DFT results

1. Sc2Se3 (space group Immm): PET-OMat-S (machine-learned potential) volume per atom 24.8 Å^3/atom
2. Au5Ag (space group P2/m): PET-MAD-S 1.6 (machine-learned potential) volume per atom 17.7 Å^3/atom
3. IrCu (space group R-3m): PET-OMAD-S (machine-learned potential) volume per atom 12.9 Å^3/atom
4. LiS (space group P-6m2): LDA volume per atom 15.7 Å^3/atom
5. PdAuZn (space group I4mm): LDA volume per atom 14.5 Å^3/atom
6. Al3InGa2As2P4 (space group C2): HSE volume per atom 22.0 Å^3/atom
7. ZrZn2Ga (space group Fm-3m): MS-PBEl volume per atom 16.6 Å^3/atom
8. GeSiC (space group P3m1), under 6 GPa: PET-OMat-S (machine-learned potential) volume per atom 13.5 Å^3/atom
9. Sn2Ge3S2Te3 (space group Cm), -0.5% uniaxial strain along [100]: HSE volume per atom 26.8 Å^3/atom
10. Cu3Al (space group I4/mmm): HISS volume per atom 12.4 Å^3/atom
11. WMoSiGe3 (space group Cm): LDA volume per atom 14.3 Å^3/atom
12. Hg2Tl4ClF3 (space group C222): r²SCAN volume per atom 27.3 Å^3/atom
13. orthorhombic tridymite (SiO2) (space group C2221), at 4.5 GPa: HSE volume per atom 13.1 Å^3/atom [lab value: SiO2 (C2221) at ambient pressure: volume 15.08 Å³/atom (diffraction)]
14. InAl4PAs4 (space group Cm): GFN1-xTB (tight binding) volume per atom 22.3 Å^3/atom
15. SeTe2 (space group P1), +0.5% biaxial strain in the (001) plane: HSE06+D3 volume per atom 32.9 Å^3/atom
16. V2Ru3Cu (space group P4/mmm): AM05 volume per atom 12.9 Å^3/atom